Simulation summary

At the r2SCAN level, BaAg3Ga (I4mm) shows an average volume per atom of 24 Å³/atom.
At the SevenNet-l3i5+D3(BJ) (machine-learned potential) level, Be3Hg2ZnSe6 (P3m1) (on the lattice of Be3Hg2ZnS6) (remark: without LO-TO splitting) shows a maximum zone-center phonon frequency (no LO-TO splitting) of 639 cm-1.
Measurements on KGaSnS4 (cubic, Pa-3) find a band gap of 2.1 eV. According to CAM-B3LYP, KGaSnS4 (I-4) has a calculated minimum vertical band gap of 6.216 eV.
At the SevenNet-0 (machine-learned potential) level, Fe2PtPd (P4/mmm) shows a ΔEf of -0.2 eV atom⁻¹.
At the LDA level, AlGa2NAs2 (Imm2) (remark: without LO-TO splitting) shows a maximum zone-center phonon frequency (no LO-TO splitting) of 497 cm-1.
According to PET-OMat-S (machine-learned potential), Na2LaScSeS3 (Pm) (-1% biaxial strain parallel to (010)) has a ΔE vs. the undeformed cell of 1.317 meV per atom and a half-trace of the in-plane stress tensor (compression negative) of -0.896 GPa.
At the HSE06 level, cadmium(II) selenide (R3m) ([1-100] axis strained uniaxially by -2%) shows a ⟨ε⊥⟩ of 0.694 %.
According to PET-OMAD-S (machine-learned potential), Ga5N3P2 (R-3m) has a lowest zone-center optical phonon frequency (negative if imaginary) of 66.45 cm-1.
At the SevenNet-l3i5 (machine-learned potential) level, TbGeBi (Cmcm) shows an average volume per atom of 26 Å³/atom.
At the QSGW level, YSc2GaN4 (Pm) shows a calculated minimum vertical band gap of 3.236 eV.
In experiments on unstrained InP (sphalerite, F-43m), the band gap is 1.35 eV (at Γ). According to PBEsol, zinc-blende indium monophosphide (shear strain of +2.4% between the [110] and [001] directions) has a calculated minimum vertical band gap of 0.485 eV.
At the AM05 level, Sc3Au2Sn3 (P-62m) shows a density of states N(E) averaged over approximately EF ± 0.2 eV of 0.549 states/eV per atom.
According to r2SCAN, SnGeS4 (I-4) (+1.5% biaxial strain parallel to (100)) (remark: without LO-TO splitting) has a maximum zone-center phonon frequency (no LO-TO splitting) of 389 cm-1.
In experiments on CdHg4Te5 (alloy, F-43m), the band gap is 0.15 eV (295 K, standard empirical value). At the B3PW91 level, CdHg4Te5 (I-4m2) shows a calculated minimum vertical band gap of 0.221 eV.
According to v2-sregTM, Sc2MnNi2Sn (P-3m1) has a net magnetic moment μ of 0.7 μB/atom.
At the SOGGA11 level, Al6P5As (P-4m2) ([001] axis strained uniaxially by +1.6%) shows a ΔE vs. the undeformed cell of 1.186 meV per atom and a tension-positive uniaxial stress of 1.184 GPa.